Calculated properties

When Ag<sub>2</sub>SiS<sub>3</sub> (space group P2<sub>1</sub>/c) (ε_[010] = +2%, uniaxial) is calculated with r²SCAN, the average electron effective mass is 0.26 m0. When aluminum tetraoxycarbide (Al<sub>4</sub>CO<sub>4</sub>) (space group Cmc2<sub>1</sub>) (shear strain of +4.5% between the [010] and [100] directions) is calculated with PET-OMat-S+D3(BJ) (machine-learned potential), the elastic strain energy is 4.857 meV/atom and the tangential stress is 2.753 GPa. When Bi<sub>2</sub>Ba<sub>2</sub>O<sub>7</sub> (space group C2/m) (biaxial ε<sub>∥</sub> = -2.4%, (010) plane) is calculated with r²SCAN, the longest Ba–neighbour distance in the first coordination sphere is 2.763 Å and the perpendicular strain ε<sub>⊥</sub> along the (010) normal is 3.018 %. We ran HSE06@PBE on a sheet of In3GaTe4 and found that its EA is 3.79 eV. When Ga<sub>2</sub>La (space group P6/mmm) (at the lattice parameters of CaGa<sub>2</sub>) is calculated with r²SCAN (remark: doubtful: it relaxed to a cell whose proportions differ from the given one's by over 8%), the density of states within about 0.2 eV of the Fermi energy is 0.460 states/eV per atom and the average Fermi velocity is 5.161 10⁵ m/s. We ran r²SCAN on ZrBaN<sub>2</sub> (space group R-3m) (biaxial ε<sub>∥</sub> = +0.8%, (10-10) plane) and found that its unit-cell edge length a is 3.412 Å, its lattice parameter c is 19.06 Å, its mass density is 6.610 g/cm³, its ⟨d<sub>NN</sub>⟩ is 2.418 Å, its shortest bond length from N to its first coordination sphere is 2.287 Å and its longest N–neighbour distance in the first coordination sphere is 2.305 Å. We ran TPSS on BiSr<sub>2</sub>SbO<sub>4</sub>BrCl (space group Pm) (at 8 GPa) and found that its average electron effective mass is 0.66 m0. We ran r²SCAN0 on CBr<sub>2</sub>O<sub>4</sub> (space group Pna2<sub>1</sub>) and found that its theoretical bandgap energy is 4.40 eV. We ran HSE on InAg<sub>8</sub> (space group I4/mmm) (remark: doubtful: the k-mesh, or the interpolation on it, may be too coarse) and found that its density of states within about 0.2 eV of the Fermi energy is 0.234 states/eV per atom. We ran PET-MAD-S 1.6 (machine-learned potential) on Hg<sub>2</sub>Cd<sub>5</sub>Te<sub>7</sub> (space group R3m) (biaxial ε<sub>∥</sub> = +3%, (0001) plane) and found that its mean atomic volume is 36.6 Å³/atom. When Cd<sub>3</sub>BeTeS<sub>3</sub> (space group Amm2) is calculated with GGA-PBEsol, the theoretical bandgap energy is 1.05 eV. We ran HSE on Pd<sub>12</sub>MnHf<sub>3</sub> (space group P4/mmm) and found that its mean atomic volume is 15.7 Å³/atom. We ran PET-OMAD-S+D3(BJ) (machine-learned potential) on C<sub>14</sub>H<sub>12</sub>N<sub>2</sub>O<sub>4</sub> (space group P-1) (at 3 GPa) and found that its lowest zone-center optical phonon frequency (negative if imaginary) is 86.93 1/cm. When Zn<sub>2</sub>Pt<sub>2</sub>Co<sub>2</sub>ZrHf (space group P-4m2) is calculated with HSE, the density of states within about 0.2 eV of the Fermi energy is 0.253 states/eV per atom, the electron spin polarization in an energy window around E<sub>F</sub> is 85.24 % and the largest on-site spin moment is 1.649 μ_B. We ran WC on MoNb<sub>2</sub>O<sub>8</sub> (space group Cmm2) (ε<sub>biax</sub> = +3% in the (001) plane, all other strains zero) and found that its directionally averaged hole effective mass (harmonic mean) is 2.437 m0, its elastic strain energy is 38.18 meV/atom and its half-trace of the in-plane stress tensor (compression negative) is 13.72 GPa. We ran PET-OMAD-S (machine-learned potential) on BaMg2AgSi (space group I4mm) and found that its bulk modulus is 43 GPa. We ran r²SCAN on Al<sub>3</sub>Zr<sub>2</sub> (space group Fdd2) (biaxial ε<sub>∥</sub> = -3%, (001) plane) and found that its unit-cell edge length a is 9.298 Å, its b is 13.52 Å, its lattice parameter c is 5.672 Å, its mass density is 4.907 g/cm³, its ⟨d<sub>NN</sub>⟩ is 2.686 Å and its shortest bond length from Al to its first coordination sphere is 2.598 Å. Experiment gives Al3Zr2 (Fdd2) a = 9.601, b = 13.91, c = 5.578 Å (on the paper's own axes). Experiment gives unstrained Al3Zr2 (Fdd2) a density of 4.7 g/cm³ (X-ray density). We ran AM05 on BiHfMg<sub>2</sub>O<sub>6</sub> (space group R3) and found that its theoretical bandgap energy is 0.00 eV. We ran GGA-PBEsol on Co<sub>4</sub>MoNb (space group F-43m) and found that its mean atomic volume is 11.9 Å³/atom. When Rh<sub>2</sub>RuHf<sub>3</sub> (space group P4/mmm) (at 12 GPa) is calculated with GGA-PBEsol, the density of states within about 0.2 eV of the Fermi energy is 0.722 states/eV per atom. We ran MS-B86bl on GaInAg<sub>2</sub>Pt<sub>4</sub> (space group P4/mmm) (biaxial ε<sub>∥</sub> = -1%, (001) plane) and found that its density of states within about 0.4 eV of the Fermi energy is 0.285 states/eV per atom. When SnCd<sub>3</sub>SeTe<sub>3</sub> (space group R3m) is calculated with r²SCAN, the mean atomic volume is 27.7 Å³/atom. When VZrHfSe<sub>6</sub> (space group P312) is calculated with r²SCAN+rVV10, the mean atomic volume is 23.8 Å³/atom. We ran MACE-MPA-0 (machine-learned potential) on RhCoAl2 (space group Fm-3m) (remark: without LO-TO splitting) and found that its ω<sub>max</sub>(Γ) is 330 1/cm.